First-principles data

[PBE+D4] Mg3ZnO4 (P3m1): computed bandgap energy = 2.2 eV
[DFT-LDA] hcp Mg (P63/mmc, no. 194), uniaxial strain ∥ [11-20]: +2.25%, transverse dimensions constant: lowest zone-center optical phonon frequency (negative if imaginary) = 130.8 cm^-1
[SevenNet-l3i5 (machine-learned potential)] RhCo3 (P21/m, no. 11), ε_biax = -4.5% in the (100) plane: energy relative to the unstrained structure = 30.03 meV/atom, ⟨σ∥⟩ (tension positive) = -8.709 GPa
[DFT (PBEsol)] MgGeNP (P3m1, no. 156), under uniaxial strain of +2% in the [11-20] direction: electron band mass = 0.29 mₑ
[DFT (PBEsol)] LaNbO4 (P-4m2, no. 115): computed bandgap energy = 1.4 eV; vs lab value: LaNbO4 (C2/c): optical gap = 4.35 eV (from a fit that allows for excitons, at an unstated temperature, by diffuse reflectance, on a powder)
[Stillinger-Weber (force field)] 18R-ZnS, ε_biax = +0.5% in the (0001) plane: average volume per atom = 20 Å^3/atom; vs lab value: unstrained ZnS (16-layer polytype, P63mc): volume = 19.78 Å³/atom (diffraction)
[DFT (PBEsol)] MgZnO2 (P3m1): average volume per atom = 12 Å^3/atom
[r2SCAN meta-GGA] SnSi5 (P3m1, no. 156) (remark: doubtful: the gap is so narrow that the bands may be inverted): directionally averaged hole effective mass (harmonic mean) = 0.194 mₑ
[PET-MAD-S 1.6 (machine-learned potential)] MoPb2 (P6222, no. 180): elastic constant C44 = 48.77 GPa, Poisson's ratio (Hill) = 0.284, longitudinal wave velocity of the polycrystalline aggregate = 3.532 km s⁻¹, polycrystalline shear wave velocity = 1.940 km s⁻¹, Debye characteristic temperature from elastic data = 229.4 K
[HSE06@PBE] SnBiSbTe4, freestanding sheet: computed bandgap energy = 0.9 eV
[DFT (PBEsol)] kesterite Ag2ZnSnTe4: average volume per atom = 31 Å^3/atom
[PBE+D3(BJ)] SbTaAs2Cl2 (P3m1, no. 156), under an applied pressure of 8 GPa: density of states N(E) averaged over approximately EF ± 0.2 eV = 0.517 states/eV per atom